Computed values

Ag4Hg4V3O12(AsO4) (space group #5) by HSE → computed band gap 2.5 eV
AlP (space group #173) by DD-RSH-CAM → computed band gap 3.0 eV; vs measured: AlP (F-43m): band gap 2.42 eV (298 K)
HfO2 (space group P-3m1) by HSE → computed least direct gap 6.56 eV, computed band gap with spin-orbit coupling 6.12 eV; vs measured: HfO2 (amorphous): band gap 5.7 eV (electron energy loss spectroscopy); HfO2 (monoclinic, P21/c): smallest direct gap 5.61 eV (powder, 300 K, diffuse reflectance)
Rh2TiSn (space group #139) by GGA-PBEsol → shear modulus 78 GPa, Young's modulus 209 GPa
La16FeIr7O48 (space group #2) by r²SCAN → formation energy -2.5 eV/atom
SrYbBe4N4 (space group #97) by HSE → volume 11 Å³/atom
Rh3Bi4 (space group #12) by r²SCAN → density 11.68 g/cm³, energy above competing phases 31 meV/atom, cohesive energy 3.81 eV/atom, states at Fermi level 0.48 per eV per atom
AgTa7S14 (space group #176) by r²SCAN → volume 21 Å³/atom
Ni(BF4)F (space group #85) by r2SCAN+U+rVV10 → largest atomic moment 1.74 μB, magnetisation 0.00 T, lead of parallel spins over the best other order -27 meV per magnetic atom
BiMg2VO6 (space group #62) by HSE → computed band gap 4.7 eV
MgW2N4 (space group #166), (0001) face by r²SCAN → surface energy 2.0 J/m2
Al2GeSiAs2O12 (space group #35) by r²SCAN → computed band gap 3.0 eV
Zr3Ga2N2 (space group #166), (10-17) face by r²SCAN → work function 3.2 eV
LuCuThS4 (space group #91) by r²SCAN → volume 24 Å³/atom
Y4Ni2GaGe4 (space group #12) by r²SCAN → formation energy -0.8 eV/atom
BaYPt2 (space group #59) by r²SCAN → formation energy -1.1 eV/atom
Ni2SiP5 (space group #12) by r²SCAN → density 4.19 g/cm³, energy above competing phases 60 meV/atom, cohesive energy 4.18 eV/atom, states at Fermi level 0.36 per eV per atom
Sc3Si2 (space group #127) by r²SCAN → shear modulus 68 GPa, Young's modulus 165 GPa
CdIn2SnN4 (space group #82) by HSE → computed least direct gap 0.48 eV, computed band gap with spin-orbit coupling 0.48 eV
Ni8MnO9 (space group P-31m) by r2SCAN+U → net magnetic moment 0.0 μB/atom
zeta-V2O5 by r²SCAN → formation energy -2.4 eV/atom; vs measured: V2O5 (Pmmn): formation enthalpy -1551 kJ/mol (powder, 298 K, standard enthalpy quoted from the CRC Handbook)
In3Hf6N4 (space group #187) by r²SCAN → shear modulus 91 GPa, Young's modulus 230 GPa
Rh2InGa (space group #225), (221) face by r²SCAN → work function 4.6 eV
CeNb2C3 (space group #164) by GGA-PBEsol → shear modulus 146 GPa, Young's modulus 365 GPa